Calculated properties

[GGA-PBEsol] AuMo2C in R3m: bulk resistivity × MFP, directional mean = 9.330 10⁻¹⁶ Ω m², ρλ perpendicular to the c-axis = 8.379 10⁻¹⁶ Ω m², ρλ product along [001] = 12.07 10⁻¹⁶ Ω m², polycrystalline Poisson's ratio ν (Hill average) = 0.345, longitudinal wave velocity of the polycrystalline aggregate = 5.254 km/s, aggregate shear-wave velocity V_S = 2.555 km/s
[DFT-LDA] HgPbSe2 in R3m: average volume per atom = 30.6 A^3/atom
[GGA-PBEsol] Sn2AgAs3 in Cc: ΔH_f = 0.01 eV atom⁻¹
[HSE06 hybrid DFT] Ge6SiC in P3m1, +1.5% (0001) biaxial strain: density of states within about 0.2 eV of the Fermi energy = 0.064 states/eV per atom, total energy per atom referenced to zero strain = 5.435 meV/atom, mean in-plane stress σ_∥ (positive = tensile) = 2.836 GPa
[rev-vdW-DF2] Ga3SeS2 in P-1 (remark: doubtful: it includes the strain energy of another functional's geometry): ΔH_f = -0.66 eV atom⁻¹
[DFT-LDA] MoOBr2I2 in C2/m, under biaxial strain of +1.5% in the (001) plane, other dimensions fixed (remark: without LO-TO splitting): highest-frequency Γ mode without LO–TO splitting = 474 cm^-1
[BEEF-vdW] Co4YMg in F-43m (remark: without LO-TO splitting): highest-frequency Γ mode without LO–TO splitting = 278 cm^-1
[r2SCAN+SOC] InAgTe2O8 in C2/m, under biaxial strain of +3% in the (001) plane, other dimensions fixed: calculated minimum vertical band gap = 0.527 eV
[GGA-PBEsol] Pt2MgGa in P4/mmm: C13 = 141.4 GPa, C33 = 212.9 GPa, C44 = 73.43 GPa, intraband plasma frequency ω_p (isotropic average) = 6.416 eV, free-carrier plasma energy in the ab plane = 6.180 eV, c-axis Drude plasma frequency = 6.865 eV
[GGA-PBEsol] AlIn2N2As in P3m1 (remark: without LO-TO splitting): highest-frequency Γ mode without LO–TO splitting = 701 cm^-1
[r2SCAN+D3(BJ)] TaIn2KSe4 in I-42m: electron effective mass = 1.00 m0
[r2SCAN meta-GGA] CdLi2GeSe2S2 in P1: directionally averaged hole effective mass (harmonic mean) = 0.651 m0
[GW (G0W0 from HSE06)] Mg2BaSb2O8 in R-3: calculated electronic band gap = 5.13 eV
[HSE06 hybrid DFT] Ga5InSb6 in R3, -1% (0001) biaxial strain: calculated minimum vertical band gap = 0.595 eV, total energy per atom referenced to zero strain = 2.663 meV/atom, mean in-plane stress σ_∥ (positive = tensile) = -1.295 GPa
[DFT-LDA] MoAl5 in P6322: average volume per atom = 14.8 A^3/atom; vs lab value: volume 15.43 Å³/atom (diffraction)
[HSEsol] La6MoO12 in R-3, at 2 GPa: calculated minimum vertical band gap = 3.705 eV
[PET-OMAD-S (machine-learned potential)] ScYP2 in P4/mmm: aggregate shear-wave velocity V_S = 3.784 km/s, Debye characteristic temperature from elastic data = 458.5 K
[HSE06 hybrid DFT] Cd3ZnTe3S in Pmm2, +2% uniaxial strain along [001]: lowest zone-centre optic mode frequency (negative when imaginary) = 34.06 cm^-1
[HSE06 hybrid DFT] Ni4NbWAl6 in C2/m (remark: without LO-TO splitting): highest-frequency Γ mode without LO–TO splitting = 445 cm^-1
[PET-MAD-S 1.6 (machine-learned potential)] B6NP5 in P3m1: ΔH_f = -0.38 eV atom⁻¹
[optB86b-vdW] As2S2Te in R3m (remark: doubtful: it includes the strain energy of another functional's geometry): ΔH_f = -0.15 eV atom⁻¹
[GGA-PBEsol] Sn2Ge4SeTe5 in P3m1: C33 = 53.95 GPa, C44 = 34.43 GPa, polycrystalline Poisson's ratio ν (Hill average) = 0.228, longitudinal wave velocity of the polycrystalline aggregate = 3.561 km/s, aggregate shear-wave velocity V_S = 2.114 km/s, Debye characteristic temperature from elastic data = 232.3 K
[MACE-MPA-0+D3(BJ) (machine-learned potential)] Se4O9 in R-3, -3% biaxial strain in the (0001) plane (remark: without LO-TO splitting): highest-frequency Γ mode without LO–TO splitting = 714 cm^-1
[GGA-PBEsol] Ta2SiP in P4mm (remark: without LO-TO splitting): highest-frequency Γ mode without LO–TO splitting = 340 cm^-1
[r2SCAN meta-GGA] Mo3Co2Ni in P-6m2, on the lattice of Mo3Ru2Ni (remark: doubtful): magnetic moment per atom = 0.42 μB per atom
[r2SCAN meta-GGA] NiIrMo2 in Pmm2: resistivity ρ at 300 K = 17.2 micro-ohm cm
[r2SCAN+D3(BJ)] GaIn3S4 in R3m: calculated electronic band gap = 1.27 eV
[GGA-PBEsol] α-quartz silicon(IV) oxide: G_H = 39.55 GPa, Young's modulus (Voigt–Reuss–Hill average) = 82.06 GPa, C11 = 75.04 GPa, C12 = 2.89 GPa, C13 = 5.72 GPa, C33 = 88.48 GPa; vs lab value: shear modulus 45 GPa (quartz, isotropic polycrystalline average), Young's modulus 75.8 GPa (quartz, single crystal, whisker, 2-10 micron), C11 86.05 GPa (alpha quartz, single crystal), C12 6.9 GPa (α-quartz, single crystal), C13 11.91 GPa (quartz, single crystal, constant electric field), C33 107.2 GPa (alpha quartz, single crystal)
[PET-MAD-S 1.6 (machine-learned potential)] Ga4Sr in I4/mmm: ΔH_f = -0.49 eV atom⁻¹
[DFT-LDA] ZnHg3SeSTe2 in Amm2: aggregate shear-wave velocity V_S = 1.458 km/s, Debye characteristic temperature from elastic data = 160.4 K
[AM05+U] Fr2Mn2BrCl5 in Amm2, +0.8% uniaxial strain along [100] (remark: not the ground state): maximum spin magnetic moment on a single atom = 4.611 Bohr magnetons
[TPSS] CGe2Pb2Si3 in C2: calculated electronic band gap = 0.00 eV